PBE+D3 predicts that Ca₂Mg₂As₂IBr (No. 25) (1 + 1 superlattice) has a formation energy of -1.05 eV per atom.
DFT (PBEsol) gives ordered Ta₀.₅Nb₀.₅C (No. 187) a formation energy of -0.23 eV per atom.
r2SCAN meta-GGA predicts that KTO (No. 221) (remark: doubtful: it includes the strain energy of another functional's geometry) has a formation energy of -2.95 eV per atom. As measured, it has a formation enthalpy of -2.919 eV/atom (perovskite, powder, calorimetry).
r²SCAN+rVV10 gives a nanosheet of gallium(II) telluride (remark: doubtful: it includes the strain energy of another functional's geometry) a formation energy of -0.36 eV per atom.
DFT (PBE) gives CrMoN₂ (No. 156) (2 + 2 superlattice) (remark: doubtful: it includes the strain energy of another functional's geometry) a formation energy of -0.40 eV per atom.
PET-OMat-S (machine-learned potential) predicts that TiGaAl₂As₄ (No. 115) has a formation energy of -0.35 eV per atom.
SCAN gives PbSiGe₂ (No. 156) (remark: doubtful: it includes the strain energy of another functional's geometry) a formation energy of 0.23 eV per atom.
PW91+SOC predicts that CsSnBrICl (P4/mmm) (2 + 2 superlattice) (remark: doubtful: it includes the strain energy of another functional's geometry) has a formation energy of -1.25 eV per atom.